Calculated properties

[PBEsol] CsBiSTe (112̄0) surface (R3m, rhombohedral), thickness t = 8.7 Å: ionization potential (IP) = 4.13 eV
[r²SCAN] K₂NaInAs₂ (C2/c, monoclinic), point defect P_{As}, 1 out of 8: energy of substitution = 0.24 eV
[HSE06] ScIrO4 (P21/c), Co substituting for Ir, 1 in 8 (remark: doubtful: it includes the strain energy of another functional's geometry): energy of substitution = -2.60 eV
[PBEsol] Sr₂Ru₂O₇ (I4₁/amd, tetragonal), point defect Se_{O} (next to 4 Sr), 1 out of 28 (remark: doubtful): energy of substitution = 3.89 eV
[PET-OMAD-S (machine-learned potential)] LaRuSn (C2/m), (001) surface, 5.0 Å film: surface formation energy = 0.67 J/m2
[r²SCAN] NbVMo₃ (110) surface (Cmcm, orthorhombic), thickness t = 8.5 Å: mean nearest-neighbor separation = 2.557 Å, slab thickness between the outermost nuclei = 7.651 Å, minimum distance between any two atoms = 2.446 Å
[PBEsol] VFe4Al3 (P4/mmm), neutral Fe vacancy (8-fold site), 32-atom cell, from the pure elements: ΔEf = 1.03 eV
[r²SCAN] Sc5Bi4Te (I4/m): unit-cell edge length a = 9.461 Å, c-axis length = 5.990 Å
[LDA] InGa6AlN8 (F-43m), neutral In interstitial, 32-atom cell, from the pure elements (remark: doubtful: it includes the strain energy of another functional's geometry): ΔEf = 9.19 eV
[PET-MAD-S 1.6 (machine-learned potential)] LaRu₂GeSi (I4mm, tetragonal), point defect Va_{La}⁰, relative to the pure elements, supercell of 25 atoms: ΔEf = 4.70 eV
[r²SCAN] LiAuP₂ (Cc, monoclinic), point defect Va_{P}⁰ (4-fold site), relative to the pure elements, supercell of 32 atoms (remark: doubtful: it includes the strain energy of another functional's geometry): ΔEf = 2.16 eV
[HSE06] Nb4ZnSi (P4/mcc), (101) surface, 7.8 Å film (remark: doubtful: it includes the strain energy of another functional's geometry): surface formation energy = 2.46 J/m2
[HSE06] Hf₆VBi₂ (P31m, trigonal): density of states within about 0.4 eV of the Fermi energy = 0.573 states/eV per atom
[HSE06] MoSi2-type Au₂Al (101) surface, thickness t = 6.2 Å: calculated bandgap energy = 0.00 eV; vs observed: bulk Au2Al (phase not stated): band gap = 0 eV (metallic, no gap)
[r²SCAN] Ba₃Mg₂ (110) surface (P4/mmm, tetragonal), thickness t = 9.1 Å: work function = 2.46 eV
[HSE06+BSE] stishovite (SiO2) (P42/mnm), (100) surface, 8.4 Å film: electron–hole binding energy of the lowest direct excitonic state = 1.448 eV, E_opt (first bright exciton) = 5.404 eV
[HSEsol] Sb₂AsSe₂ (C2/m, monoclinic), point defect Bi_{Sb} (3-fold site), 1 out of 12: calculated width of the largest electronic gap close to EF = 0.252 eV, calculated HOMO-LUMO gap = 0.252 eV
[LDA] Ga₈Al₃ (100) surface (C2/m, monoclinic), thickness t = 12.8 Å (remark: doubtful): density of states within about 0.2 eV of the Fermi energy = 0.351 states/eV per atom
[HSE06] Cu₃Al₂Te₆ (R3, rhombohedral): density of states within about 0.4 eV of the Fermi energy = 0.399 states/eV per atom
[PBEsol] Mo₂CoNiSi₂ (112̄0) surface (R3m, rhombohedral), thickness t = 7.7 Å: surface formation energy = 2.09 J/m2
[r²SCAN] Fe₂Pd₈Al (001) surface (C2/m, monoclinic), thickness t = 11.6 Å: work function = 4.42 eV
[LDA (VWN)] AgCuTl₂Cl₆ (I4/mmm, tetragonal): density of states within about 0.4 eV of the Fermi energy = 0.243 states/eV per atom
[LDA] ordered Ge₂.₅Si₂.₅C (P3m1, trigonal), point defect Va_{Si}⁰ (next to 4 Si), relative to the pure elements, supercell of 36 atoms (remark: doubtful: it includes the strain energy of another functional's geometry): ΔEf = 2.32 eV
[GAM] CsTl4I5 (Immm), (001) surface, 12.5 Å film: ionization potential (IP) = 5.09 eV
[optB86b-vdW] Cu6BiAsS8 (F-43m): density of states within about 0.4 eV of the Fermi energy = 0.512 states/eV per atom
[r²SCAN] PuCl₃ (P6₃/m, hexagonal), point defect La_{Pu}, 1 out of 6 (remark: doubtful: it includes the strain energy of another functional's geometry): energy of substitution = -1.92 eV
[LDA] RbGeSbBr6 (P312), neutral F interstitial, 27-atom cell (remark: doubtful): net spin magnetisation per cell = 0.000 μB, maximum atom-resolved spin moment = 0.000 μB
[r²SCANh] Cd₇Se₂Te₅ (R3m, rhombohedral): calculated width of the largest electronic gap close to EF = 1.218 eV, calculated HOMO-LUMO gap = 1.218 eV; vs observed: Cd7Se2Te5 (alloy, F-43m): band gap = 1.39 eV (film, 295 K, band-edge)
[r²SCAN] LaIrGe (P213), (001) surface, 12.9 Å film: density of states within about 0.2 eV of the Fermi energy = 0.522 states/eV per atom
[PBEsol] Mn₂Zr₂CGe₂ (I4/mmm, tetragonal): C13 = 70.06 GPa, C33 = 346.8 GPa, C44 = 74.24 GPa, maximum atom-resolved spin moment = 0.941 μB, Poisson's ratio (Hill) = 0.252, longitudinal wave velocity of the polycrystalline aggregate = 6.490 km s⁻¹
[OFR2] LaSc₂O₄ (Fd3̄m, cubic), point defect Oᵢ⁰, relative to the pure elements, supercell of 56 atoms (remark: doubtful: it includes the strain energy of another functional's geometry): ΔEf = -6.05 eV
[HSE06] BeHg3Te4 (I-42m): volume per atom = 31.5 Å³ per atom